compound	symmetry	method	result	measured
Cs2CO3	P21/c	optB88-vdW	V/N 20.7 Å³ per atom	volume = 21.21 Å³/atom (diffraction)
CrF$_{3}$	R-3c, rhombohedral	r2SCAN0	theoretical band gap E$_{g}$ 7.01 eV	-